## Be2SiS4 in P21, temperature: 300
r2SCAN+rVV10 results
κph ∥ c (300 K, BTE, r2SCAN): 9.47 W m⁻¹ K⁻¹

## Si13As9 in No. 10, temperature: 300
r²SCAN results
κph ∥ c (300 K, BTE, r2SCAN): 7.90 W m⁻¹ K⁻¹

## GaAl4As5 in R3m, temperature: 300
r2SCAN+rVV10 results
κph ∥ c (300 K, BTE, r2SCAN): 29.29 W m⁻¹ K⁻¹

## ScSnSbO6 in No. 65, temperature: 300
r²SCAN results
κph ∥ c (300 K, BTE, r2SCAN): 42.57 W m⁻¹ K⁻¹

## LaGa(BO3)2 in No. 148, temperature: 300
r²SCAN results
κph ∥ c (300 K, BTE, r2SCAN): 3.32 W m⁻¹ K⁻¹

## NaErF4 in P3, temperature: 300
r²SCAN results
κph ∥ c (300 K, BTE, r2SCAN): 2.61 W m⁻¹ K⁻¹

## RaCa2Sn3Te3O18 in P312, temperature: 300
r²SCAN results
κph ∥ c (300 K, BTE, r2SCAN): 2.21 W m⁻¹ K⁻¹

## BeGaAsTe in No. 160, temperature: 300
r²SCAN results
κph ∥ c (300 K, BTE, r2SCAN): 34.84 W m⁻¹ K⁻¹

## tetragonal germanium oxide, temperature: 300
r²SCAN results
κph ∥ c (300 K, BTE, r2SCAN): 62.23 W m⁻¹ K⁻¹
lab value: GeO2 (P42/mnm): thermal conductivity 52.9 W/(m K) (film, 1100 nm, along c, 300 K, time-domain thermoreflectance)

## Tm2SnS5 in No. 44, temperature: 300
r²SCAN results
κph ∥ c (300 K, BTE, r2SCAN): 3.96 W m⁻¹ K⁻¹

## BeTa2SiO8 in No. 119, temperature: 300
r²SCAN results
κph ∥ c (300 K, BTE, r2SCAN): 12.74 W m⁻¹ K⁻¹

## SrBeSbF in P4/nmm, temperature: 300
r²SCAN results
κph ∥ c (300 K, BTE, r2SCAN): 3.56 W m⁻¹ K⁻¹

## CdIn2SnP4 in I-42m, temperature: 300
r2SCAN+rVV10 results
κph ∥ c (300 K, BTE, r2SCAN): 26.68 W m⁻¹ K⁻¹

## barium diselenide in No. 20, temperature: 300
r2SCAN+rVV10 results
κph ∥ c (300 K, BTE, r2SCAN): 1.65 W m⁻¹ K⁻¹

## ScSbO4 in Cmmm, temperature: 300
r²SCAN results
κph ∥ c (300 K, BTE, r2SCAN): 52.46 W m⁻¹ K⁻¹

## YPaO4 in No. 123, temperature: 300
r²SCAN results
κph ∥ c (300 K, BTE, r2SCAN): 10.13 W m⁻¹ K⁻¹